Simulation summary

Be2MgN2 (0001) surface [P63/mmc] | r²SCAN | surface energy per unit area: 1.35 J/m2
MgMoB4 [Pbam] | r²SCAN (remark: +0.11 eV on another face) | r2SCAN-calculated ΔΔE_ads(H − N): 0.83 eV
Rh2Mg3Sr [P6/mmm] | r²SCAN | mass density: 4.84 g/cm3 | energy above the convex hull of competing phases: 68 meV/atom | cohesive energy (E_coh): 3.28 eV atom⁻¹ | DOS(EF): 0.34 per eV per atom
trimagnesium phosphate [Cmce] | r²SCAN | E_form: -2.80 eV atom⁻¹ [expt.: Mg3(PO4)2 (P21/c): formation enthalpy -3780 kJ/mol (powder, 298 K, tabulated thermochemical value)]